r2SCAN+U predicts that melilite CoSr2Si2O7 has a max. atomic moment of 2.51 μB, a saturation magnetic polarisation Js of 0.00 T and an energy advantage of parallel spin alignment over the best alternative arrangement of -3 meV per magnetic atom. Experimentally, it has an ordered moment of 2.86 μB (single crystal, for Co, 2.3 K, single-crystal neutron diffraction) and a saturation moment per atom of 0.2917 μB (single crystal, in a saturating field, 2 K, high-field magnetization up to 32 T).
r2SCAN gives NbNiSr2O6 in Fm-3m (remark: the magnetic order is undecided) a max. atomic moment of 0.99 μB, a saturation magnetic polarisation Js of 0.00 T, a spin polarization ratio at the Fermi energy (absolute value) of 0.00 % and an energy advantage of parallel spin alignment over the best alternative arrangement of -2 meV per magnetic atom.
r2SCAN gives Co2YSi in Cmcm a max. atomic moment of 1.39 μB, a saturation magnetic polarisation Js of 0.00 T, a spin polarization ratio at the Fermi energy (absolute value) of 0.00 % and an energy advantage of parallel spin alignment over the best alternative arrangement of -34 meV per magnetic atom.
r2SCAN gives Fe2Rh5Ge in Pbam a max. atomic moment of 3.44 μB, a saturation magnetic polarisation Js of 1.07 T, a spin polarization ratio at the Fermi energy (absolute value) of 5 % and an energy advantage of parallel spin alignment over the best alternative arrangement of 70.9 meV per magnetic atom.
r2SCAN gives Li(O2)4 in R-3m (remark: the magnetic order is undecided) a max. atomic moment of 0.53 μB, a saturation magnetic polarisation Js of 0.32 T and a spin polarization ratio at the Fermi energy (absolute value) of 100 %.
r2SCAN+rVV10 predicts that MnAc2O5 in Pnma has a max. atomic moment of 2.40 μB, a saturation magnetic polarisation Js of 0.00 T and an energy advantage of parallel spin alignment over the best alternative arrangement of -13 meV per magnetic atom.
r2SCAN predicts that ZnCoSc2 in P4/mmm has a max. atomic moment of 1.39 μB, a saturation magnetic polarisation Js of 0.00 T, a spin polarization ratio at the Fermi energy (absolute value) of 0.00 % and an energy advantage of parallel spin alignment over the best alternative arrangement of -12 meV per magnetic atom.
r2SCAN gives Co4ZrSc5 in P4/mmm a max. atomic moment of 1.23 μB, a saturation magnetic polarisation Js of 0.00 T, a spin polarization ratio at the Fermi energy (absolute value) of 0.00 % and an energy advantage of parallel spin alignment over the best alternative arrangement of -5 meV per magnetic atom.
r2SCAN gives defect chalcopyrite Ga2MnS4 a max. atomic moment of 4.20 μB, a saturation magnetic polarisation Js of 0.00 T and an energy advantage of parallel spin alignment over the best alternative arrangement of -7 meV per magnetic atom.
r2SCAN+U predicts that Ti3Fe2Bi6O18 in Cm has a max. atomic moment of 3.87 μB, a saturation magnetic polarisation Js of 0.00 T and an energy advantage of parallel spin alignment over the best alternative arrangement of -215 meV per magnetic atom.
r2SCAN gives FeBi3O6 in Cmc21 a max. atomic moment of 3.59 μB, a saturation magnetic polarisation Js of 0.00 T and an energy advantage of parallel spin alignment over the best alternative arrangement of -6 meV per magnetic atom.
r2SCAN predicts that ZnCo2Ce in P63/mmc has a max. atomic moment of 1.63 μB, a saturation magnetic polarisation Js of 0.00 T and a spin polarization ratio at the Fermi energy (absolute value) of 0.00 %.